Simulation summary

[PET-MAD-S 1.6 (machine-learned potential)] GaGe2SbS5, sheet: formation energy = -0.32 eV/atom
[vdW-DF] pyrite FeS2 [Pa-3, cubic]: shear modulus (Hill average) = 117.8 GPa, Young's modulus (Hill average) = 272.8 GPa, elastic constant C11 = 342.2 GPa, elastic constant C12 = 28.01 GPa, elastic constant C44 = 97.11 GPa; vs experimental value: shear modulus 132.5 GPa (pyrite, isotropic polycrystalline average), Young's modulus 299.9 GPa (pyrite), C11 381.8 GPa (cubic, single crystal), C12 31 GPa (pyrite, single crystal, 298 K), C44 105.2 GPa (pyrite, single crystal, 298 K)
[PBEsol] B-Ta2O5, ε_biax = -1.2% in the (001) plane: energy relative to the unstrained cell = 3.265 meV/atom, mean in-plane stress, positive in tension = -3.351 GPa
[PBEsol] VTa5C6 [P-3m1, trigonal]: volume = 10.6 Å³/atom
[PET-OMat-S (machine-learned potential)] cubic perovskite CsCaCl3 [Pm-3m, cubic]: volume = 32.7 Å³/atom
[PBE] ordered Sc0.75Al0.25N [C2/m, monoclinic], strained +4.5% in shear between [100] and [010]: lowest optical phonon at the zone centre (negative if imaginary) = 174.1 cm⁻¹
[PBE] B8N7P [Cm, monoclinic]: shortest distance from B to its first shell of neighbours = 1.553 Å, longest distance from B to its first shell of neighbours = 1.833 Å
[PBE+D3(BJ)] PbSiP2 [P3m1, trigonal]: volume = 25.4 Å³/atom
[r²SCAN] ordered Ta0.5Nb0.5Ru3 [P4/mmm, tetragonal], -1.5% uniaxial strain parallel to [100]: calculated band gap = 0.00 eV
[r²SCAN] Mg14AgSb [P-6m2, hexagonal]: volume = 21.8 Å³/atom
[HSE03] AgFeF4 [Cmmm, orthorhombic]: largest spin moment on one atom = 4.314 μB
[PBEsol] antifluorite Rb2S: lowest optical phonon at the zone centre (negative if imaginary) = 82.24 cm⁻¹, mean electronic relative permittivity = 3.267, long-wavelength refractive index (mean over directions) = 1.807, birefringence (extraordinary less ordinary index) = 0.000
[LDA] AgAl4 [P-6m2]: volume = 15.9 Å³/atom
[PBE] RbAu2Br3 [Cmcm, orthorhombic]: volume = 34.3 Å³/atom
[r²SCAN] ordered YAlGe0.75Si0.25 [Amm2, orthorhombic] (remark: doubtful: it includes the strain energy of another functional's geometry): formation energy = -0.71 eV/atom
[PBEsol] TiS [P4/nmm, tetragonal] (remark: doubtful: it relaxed to a cell whose proportions differ from the given one's by over 8%): volume = 14.8 Å³/atom; vs experimental value: TiS (R-3m): volume 14.86 Å³/atom (diffraction)
[MACE-MPA-0 (machine-learned potential)] tetragonal CsO2 [I4/mmm, tetragonal]: volume = 24.4 Å³/atom; vs experimental value: volume 24.55 Å³/atom (diffraction)
[r²SCAN] TaNb3Se8 [P2/m], +0.5% biaxial strain in the (100) plane: lattice constant a = 5.857 Å, lattice constant b = 3.508 Å, lattice constant c = 13.19 Å, density = 6.685 g/cm³, mean distance to the nearest neighbour = 2.562 Å, shortest distance from Nb to its first shell of neighbours = 2.561 Å
[PBEsol] CaZn5 [P6/mmm, hexagonal]: volume = 16.8 Å³/atom
[PET-MAD-S 1.6 (machine-learned potential)] HfZrNbN3 [I4mm], +3% biaxial strain in the (001) plane: volume = 12.2 Å³/atom
[r²SCAN] ordered AlP0.875As0.125 [Cm, monoclinic]: formation energy = -0.73 eV/atom
[GFN1-xTB (tight binding)] W2TiMoSe8 [Pmm2], at 0.5 GPa: volume = 18.8 Å³/atom
[r²SCAN] Sb2AsPSe8, nanosheet: electron affinity = 4.73 eV
[CHGNet 0.3.0 (machine-learned potential)] NiAs-type NbS [P63/mmc], +3% biaxial strain in the (0001) plane, other dimensions held (remark: without LO-TO splitting): highest zone-center phonon frequency = 239 cm-1